PdCoGe2 (P21/c), superlattice with 2/2 periodicity by PET-OMat-S (machine-learned potential) → atomic volume 14.8 Å3/atom
TiSe (P-6m2) by DFT (r2SCAN) → atomic volume 17.1 Å3/atom; vs experiment: TiSe (P63/mmc): volume 17.06 Å³/atom (diffraction)
IrAgBa2S4 (C2/m), superlattice with 1/1 periodicity by PET-MAD-S 1.6 (machine-learned potential) → G_H 12.43 GPa, E_Hill 34.18 GPa, maximum phonon frequency at Γ (simulation cell) 363.3 cm⁻¹, ν_H 0.375, polycrystalline longitudinal sound velocity 3.309 km/s, polycrystalline transverse sound velocity 1.482 km/s
Co2TiHfB6 (C2/m), superlattice with 2/2 periodicity by DFT (r2SCAN) → ρ 7.863 g/cm³, ⟨d_NN⟩ 1.931 angstrom, unit cell dimension a 17.60 angstrom, lattice parameter b 3.218 angstrom, c 6.103 angstrom, β (conventional cell) 90.01 degrees